Q: What does hybrid DFT (HSE06) give for Ba2LaBiO6 (space group Fm-3m)?
A: The calculated least direct gap is 4.06 eV, the calculated band gap with spin-orbit coupling is 3.73 eV and the calculated least direct gap with spin-orbit coupling is 4.10 eV.
When Ba2LaBiO6 (C2/m) is measured, the band gap is 1.6 eV (optical absorption). When Ba2LaBiO6 (monoclinic double perovskite, C2/m) is measured, the optical gap is 1.77 eV (powder, diffuse reflectance).

Q: What does hybrid DFT (HSE06) give for KSiF6 (space group R-3m)?
A: The calculated least direct gap is 0.42 eV.

Q: What does DFT (r2SCAN) give for KLuTa6Cl18 (space group R3)?
A: The calculated least direct gap is 1.55 eV and the calculated band gap with spin-orbit coupling is 1.41 eV.

Task: estimate the hybrid DFT (HSE06) result for CeNiUO6 (space group P-31c).
Answer: calculated least direct gap 3.02 eV and calculated band gap with spin-orbit coupling 2.81 eV

Task: estimate the GW (G0W0@r2SCAN) result for CaAu2F12 (space group P-4m2).
Answer: calculated least direct gap 5.59 eV, quasiparticle weight at valence top 0.74, quasiparticle weight at conduction bottom 0.78, calculated band gap with spin-orbit coupling 5.50 eV and calculated least direct gap with spin-orbit coupling 5.59 eV

Q: What does hybrid DFT (HSE06) give for SrP2O6 (space group P-1)?
A: The calculated least direct gap is 7.31 eV and the calculated band gap with spin-orbit coupling is 7.21 eV.
Experimentally, SrP2O6 (amorphous) has an optical gap of 6.8 eV (VUV transmission edge).

Task: estimate the hybrid DFT (HSE06) result for SrNi2(AsO4)2·2H2O (space group C2/m).
Answer: calculated least direct gap 5.01 eV

Q: What does GW (G0W0@r2SCAN) give for chalcopyrite BeGeAs2?
A: The calculated least direct gap is 1.91 eV, the quasiparticle weight at valence top is 0.78, the quasiparticle weight at conduction bottom is 0.79, the calculated band gap with spin-orbit coupling is 1.43 eV and the calculated least direct gap with spin-orbit coupling is 1.80 eV.